Within r2SCAN+D3(BJ), a 2D form of rhombohedral bismuth(III) selenide (layer number N = 1) is found to have an average electron effective mass of 0.13 mₑ.
Within DFT-PBE, SiAl2 (P-3m1) is found to have an electronic density of states near the Fermi level (within about 0.4 eV) of 0.434 states/eV per atom.
Within SevenNet-l3i5 (machine-learned potential), Ge substituting for C in CO2 (P3121) (1 in 9) is found to have a ΔE_sub of -2.56 eV.
Within DFT (LDA), In3Ga2AlSb6 (Pm) is found to have a calculated band-gap energy of 0.00 eV.
Experiment gives GaP (P63mc) a band gap of 2.19 eV (nanostructure, film, 10 K, photoluminescence excitation). Within PBEsol+D3(BJ), 2H-gallium(III) phosphide is found to have a calculated band-gap energy of 1.34 eV.
Within rev-vdW-DF2, a 2D form of α-platinum(IV) oxide (#164) (4L) is found to have a hole effective mass mh* harmonically averaged over directions of 1.911 mₑ.
Zr incorporated on the Hf sublattice (Zr(Hf)) in hafnium titanium aluminum nitride (Hf2Ti2AlN3) (#194) (25% Zr-doped) was studied in r2SCAN+rVV10, where its electronic density of states near the Fermi level (within about 0.4 eV) equals 0.269 states/eV per atom.
Within optB88-vdW, a (100) slab of tungsten molybdenum silicide (WMoSi4) (#12) (7.9 Å thick layer) is found to have a work function of 4.53 eV.
Within DFT (LDA), Ge incorporated on the Si sublattice (Ge(Si)) (site 2 of 4) in silicon dioxide (SiO2) (#1) (substituted fraction x = 1/8) (remark: doubtful: it includes the strain energy of another functional's geometry) is found to have a ΔE_sub of 3.53 eV.
the L12 InLa3(111) surface (8.8 Å thick layer) was studied in DFT-r2SCAN, where its work function equals 3.09 eV.
In experiments on GaAs (F-43m), the volume is 22.59 Å³/atom (diffraction). zinc-blende gallium(III) arsenide was studied in DFT (LDA), where its cell volume per atom equals 22.1 Å³ per atom.
Within DFT (LDA), a 2D form of SnGeS4 (#10) (2L) is found to have an E_vac − E_VBM of 6.50 eV.